Computed values

At the r²SCAN level, Sr<sub>2</sub>LaAl<sub>9</sub> (space group R-3m) (keeping the Ca<sub>2</sub>LaAl<sub>9</sub> lattice) shows an electronic density of states near the Fermi level (within about 0.4 eV) of 0.423 states/eV per atom.
At the r²SCAN level, Ca<sub>3</sub>Sn<sub>2</sub>PbSe<sub>6</sub> (space group C2/m) shows a lowest optical-branch frequency at the BZ center (negative for an imaginary mode) of -31.48 cm^-1.
According to GGA-PBEsol, Au<sub>3</sub>In (space group Pmmn) (+1.5% biaxial (001) strain at constant perpendicular cell length) (remark: doubtful) has an E<sub>strain</sub> of 7.553 meV atom⁻¹.
According to HSE, MgPt2In (space group I4/mmm) has a C13 of 129.2 GPa, a C33 of 219.7 GPa, a C44 of 78.98 GPa, a Hill-averaged Poisson ratio of 0.315, a longitudinal sound speed in the polycrystalline material of 4.232 km/s and an isotropic aggregate V<sub>S</sub> of 2.201 km/s.
At the r²SCAN level, Hg2Sn2Bi3As (space group C2) shows a formation energy from the elements of 0.1 eV per atom.
At the GGA-PBEsol level, ordered Zn<sub>0.8</sub>Cd<sub>0.2</sub>S (space group I-4m2) shows an effective mass of electrons of 0.16 m0.
According to GFN1-xTB (tight binding), Al<sub>4</sub>P<sub>2</sub>AsSb (space group I-4) has a G<sub>H</sub> of 31.46 GPa, a VRH-averaged elastic modulus E of 82.27 GPa, a C11 of 97.88 GPa, a C12 of 57.14 GPa, a C13 of 58.46 GPa and a C33 of 96.90 GPa.
At the mTASK level, BSeF (space group R3m) shows a theoretical VBM–CBM gap of 4.2 eV.
According to r²SCAN, NiB4 (space group R-3m) (-1% biaxial strain in the (0001) plane) has a mean atomic volume of 7 A^3/atom.
At the RS-DDH level, Ba<sub>2</sub>LaTaO<sub>6</sub> (space group C2/m) shows a theoretical VBM–CBM gap of 5.7 eV.
At the r²SCAN level, NiAs-type BaO (space group P63/mmc) (+1% biaxial strain in the (10-10) plane) (remark: without LO-TO splitting) shows a highest-frequency Γ mode without LO–TO splitting of 426 cm^-1. As measured, unstrained BaO (Fm-3m) has a highest zone-centre phonon of 146 cm⁻¹ (infrared TO mode).
According to HSE, MgHg6Se5Te2 (space group R3m) (-2.4% biaxial strain in the (0001) plane, other dimensions held) has an E<sub>strain</sub> of 12.58 meV atom⁻¹ and a mean in-plane stress σ<sub>∥</sub> (positive = tensile) of -2.869 GPa.
According to PET-MAD-S 1.6 (machine-learned potential), CaPd2Ga3 (space group P6/mmm) has a lowest optical-branch frequency at the BZ center (negative for an imaginary mode) of 43.52 cm^-1.
According to MACE-MPA-0+D3(BJ) (machine-learned potential), CaBiAsO<sub>6</sub> (space group P312) ((11-20)-plane biaxial strain: +0.5%) has an E<sub>strain</sub> of 0.342 meV atom⁻¹ and a mean in-plane stress σ<sub>∥</sub> (positive = tensile) of 0.820 GPa.
According to CHGNet 0.3.0 (machine-learned potential), Ta<sub>2</sub>Li (space group P2<sub>1</sub>/m) (remark: doubtful: it relaxed to a cell whose proportions differ from the given one's by over 8%) has a mean atomic volume of 18 A^3/atom.
At the GGA-PBEsol level, CaBiN (space group Pmmn) shows a formation energy from the elements of -0.5 eV per atom.
At the r²SCAN+D3(BJ) level, Hf<sub>4</sub>ZrS<sub>9</sub>Te (space group P3m1) (+3% strain along the [11-20] axis, no transverse cell relaxation) (remark: without LO-TO splitting) shows a highest-frequency Γ mode without LO–TO splitting of 339 cm^-1.
At the LC-ωPBE level, KLaGe<sub>2</sub>O<sub>6</sub> (space group Imm2) (remark: doubtful) shows a mean atomic volume of 11 A^3/atom.
According to GW (G0W0@PBE), Ca4AsSbO (space group I4mm) has a theoretical smallest direct gap of 2.487 eV.
According to HSE, ordered Sn<sub>0.5</sub>Ge<sub>0.5</sub>P (space group I-42d) has a lowest optical-branch frequency at the BZ center (negative for an imaginary mode) of 55.98 cm^-1.
According to r²SCAN+rVV10, AgPd (space group P4/nmm) ((4+4) SL) has a mean atomic volume of 16 A^3/atom.
According to GGA-PBEsol, K<sub>2</sub>CdThTeS<sub>3</sub> (space group Pm) has a bulk modulus B<sub>0</sub> of 32 GPa.
At the LDA level, HfNi<sub>3</sub>Zn<sub>4</sub> (space group I4/mmm) shows a mean atomic volume of 13 A^3/atom.
At the GGA-PBEsol level, ordered In<sub>0.125</sub>Al<sub>0.875</sub>N (space group P3m1) shows a mean atomic volume of 11 A^3/atom.